orthorhombic Bi2GeO5 in Cmc21, orthorhombic; DFT-r2SCAN; mean linear CTE at 300 K: 10.2 ×10⁻⁶ K⁻¹; average linear CTE (300–1000 K): 11.1 ×10⁻⁶ K⁻¹; α_L (full QHA, 300 K): 11.1 ×10⁻⁶ K⁻¹; mode-averaged Grüneisen parameter ⟨γ⟩ at T = 300 K: 0.85; isochoric temperature derivative of pressure at 300 K: 1.9 MPa/K; zero-point volume expansion: 0.53 % of volume
orthorhombic Mn3Pd5 in Cmmm, orthorhombic; DFT-r2SCAN; mean linear CTE at 300 K: 13.1 ×10⁻⁶ K⁻¹; α_L (full QHA, 300 K): 14.3 ×10⁻⁶ K⁻¹; mode-averaged Grüneisen parameter ⟨γ⟩ at T = 300 K: 2.14; isochoric temperature derivative of pressure at 300 K: 5.7 MPa/K; zero-point volume expansion: 0.45 % of volume; average atomic volume at 300 K: 15.03 Å3/atom
rhombohedral In6IrO12 in R-3, rhombohedral; DFT-r2SCAN; mean linear CTE at 300 K: 6.4 ×10⁻⁶ K⁻¹; average linear CTE (300–1000 K): 7.6 ×10⁻⁶ K⁻¹; α_L (full QHA, 300 K): 6.6 ×10⁻⁶ K⁻¹; mode-averaged Grüneisen parameter ⟨γ⟩ at T = 300 K: 1.20; isochoric temperature derivative of pressure at 300 K: 3.2 MPa/K; zero-point volume expansion: 0.62 % of volume
tetragonal ZrWO4 in I41/amd, tetragonal; r²SCAN+U; mean linear CTE at 300 K: 7.8 ×10⁻⁶ K⁻¹; average linear CTE (300–1000 K): 9.1 ×10⁻⁶ K⁻¹; α_L (full QHA, 300 K): 8.2 ×10⁻⁶ K⁻¹; mode-averaged Grüneisen parameter ⟨γ⟩ at T = 300 K: 2.18; isochoric temperature derivative of pressure at 300 K: 6.4 MPa/K; zero-point volume expansion: 0.68 % of volume
BaCu2O2 in I41/amd; DFT-r2SCAN; mean linear CTE at 300 K: 10.4 ×10⁻⁶ K⁻¹; α_L (full QHA, 300 K): 11.2 ×10⁻⁶ K⁻¹; mode-averaged Grüneisen parameter ⟨γ⟩ at T = 300 K: 1.03; isochoric temperature derivative of pressure at 300 K: 2.2 MPa/K; zero-point volume expansion: 0.53 % of volume; average atomic volume at 300 K: 16.66 Å3/atom; vs lab value: volume 16.48 Å³/atom (diffraction)
orthorhombic Y3GaO6 in Cmc21, orthorhombic; DFT-r2SCAN; mean linear CTE at 300 K: 8.1 ×10⁻⁶ K⁻¹; average linear CTE (300–1000 K): 9.4 ×10⁻⁶ K⁻¹; α_L (full QHA, 300 K): 8.4 ×10⁻⁶ K⁻¹; mode-averaged Grüneisen parameter ⟨γ⟩ at T = 300 K: 1.45; isochoric temperature derivative of pressure at 300 K: 3.6 MPa/K; zero-point volume expansion: 0.67 % of volume; vs lab value: linear thermal expansion coefficient 10.7 10⁻⁶/K (polycrystal, 69.98% dense, 295 to 1273 K, dilatometry)
orthorhombic YGe3 in Cmcm, orthorhombic; DFT-r2SCAN; mean linear CTE at 300 K: 17.2 ×10⁻⁶ K⁻¹; electronic thermal expansion coefficient α_el: 0.1 ×10⁻⁶ K⁻¹; mode-averaged Grüneisen parameter ⟨γ⟩ at T = 300 K: 2.12; isochoric temperature derivative of pressure at 300 K: 4.1 MPa/K; zero-point volume expansion: 0.46 % of volume; average atomic volume at 300 K: 21.01 Å3/atom
orthorhombic Sn3GeO8 in Immm, orthorhombic; DFT-r2SCAN; mean linear CTE at 300 K: 4.4 ×10⁻⁶ K⁻¹; average linear CTE (300–1000 K): 5.8 ×10⁻⁶ K⁻¹; α_L (full QHA, 300 K): 4.5 ×10⁻⁶ K⁻¹; mode-averaged Grüneisen parameter ⟨γ⟩ at T = 300 K: 1.01; isochoric temperature derivative of pressure at 300 K: 2.7 MPa/K; zero-point volume expansion: 0.66 % of volume
tetragonal Pd5AgP in P4/mmm, tetragonal; DFT-r2SCAN; mean linear CTE at 300 K: 13.2 ×10⁻⁶ K⁻¹; average linear CTE (300–1000 K): 13.7 ×10⁻⁶ K⁻¹; α_L (full QHA, 300 K): 14.7 ×10⁻⁶ K⁻¹; electronic thermal expansion coefficient α_el: 0.1 ×10⁻⁶ K⁻¹; mode-averaged Grüneisen parameter ⟨γ⟩ at T = 300 K: 2.46; isochoric temperature derivative of pressure at 300 K: 6.4 MPa/K
cubic Zr3Zn3N in Fd-3m, cubic; DFT-r2SCAN; mean linear CTE at 300 K: 10.4 ×10⁻⁶ K⁻¹; average linear CTE (300–1000 K): 11.4 ×10⁻⁶ K⁻¹; α_L (full QHA, 300 K): 11.0 ×10⁻⁶ K⁻¹; electronic thermal expansion coefficient α_el: 0.3 ×10⁻⁶ K⁻¹; mode-averaged Grüneisen parameter ⟨γ⟩ at T = 300 K: 1.74; isochoric temperature derivative of pressure at 300 K: 4.2 MPa/K
BaSrO2 in R-3m; DFT-r2SCAN; mean linear CTE at 300 K: 13.8 ×10⁻⁶ K⁻¹; average linear CTE (300–1000 K): 14.5 ×10⁻⁶ K⁻¹; α_L (full QHA, 300 K): 14.9 ×10⁻⁶ K⁻¹; mode-averaged Grüneisen parameter ⟨γ⟩ at T = 300 K: 1.70; isochoric temperature derivative of pressure at 300 K: 3.4 MPa/K; zero-point volume expansion: 0.58 % of volume
shandite-type Co3In2S2; DFT-r2SCAN; mean linear CTE at 300 K: 14.9 ×10⁻⁶ K⁻¹; α_L (full QHA, 300 K): 16.6 ×10⁻⁶ K⁻¹; mode-averaged Grüneisen parameter ⟨γ⟩ at T = 300 K: 1.60; isochoric temperature derivative of pressure at 300 K: 3.8 MPa/K; zero-point volume expansion: 0.59 % of volume; average atomic volume at 300 K: 16.12 Å3/atom; vs lab value: volume 15.93 Å³/atom (diffraction)
MgZnO2 in Pmc21; DFT-r2SCAN; mean linear CTE at 300 K: 4.7 ×10⁻⁶ K⁻¹; average linear CTE (300–1000 K): 6.5 ×10⁻⁶ K⁻¹; α_L (full QHA, 300 K): 4.7 ×10⁻⁶ K⁻¹; mode-averaged Grüneisen parameter ⟨γ⟩ at T = 300 K: 0.69; isochoric temperature derivative of pressure at 300 K: 1.9 MPa/K; zero-point volume expansion: 0.82 % of volume
tetragonal ZrS in P4/nmm, tetragonal; DFT-r2SCAN; mean linear CTE at 300 K: 12.2 ×10⁻⁶ K⁻¹; average linear CTE (300–1000 K): 13.0 ×10⁻⁶ K⁻¹; α_L (full QHA, 300 K): 13.7 ×10⁻⁶ K⁻¹; electronic thermal expansion coefficient α_el: 0.1 ×10⁻⁶ K⁻¹; mode-averaged Grüneisen parameter ⟨γ⟩ at T = 300 K: 1.99; isochoric temperature derivative of pressure at 300 K: 4.3 MPa/K
orthorhombic V3B4 in Immm, orthorhombic; DFT-r2SCAN; mean linear CTE at 300 K: 5.4 ×10⁻⁶ K⁻¹; average linear CTE (300–1000 K): 7.3 ×10⁻⁶ K⁻¹; α_L (full QHA, 300 K): 5.5 ×10⁻⁶ K⁻¹; electronic thermal expansion coefficient α_el: 0.1 ×10⁻⁶ K⁻¹; mode-averaged Grüneisen parameter ⟨γ⟩ at T = 300 K: 1.44; isochoric temperature derivative of pressure at 300 K: 4.5 MPa/K
cubic Ti7VN8 in Fm-3m, cubic; DFT-r2SCAN; mean linear CTE at 300 K: 7.0 ×10⁻⁶ K⁻¹; average linear CTE (300–1000 K): 8.6 ×10⁻⁶ K⁻¹; α_L (full QHA, 300 K): 7.2 ×10⁻⁶ K⁻¹; mode-averaged Grüneisen parameter ⟨γ⟩ at T = 300 K: 1.80; isochoric temperature derivative of pressure at 300 K: 5.9 MPa/K; zero-point volume expansion: 0.75 % of volume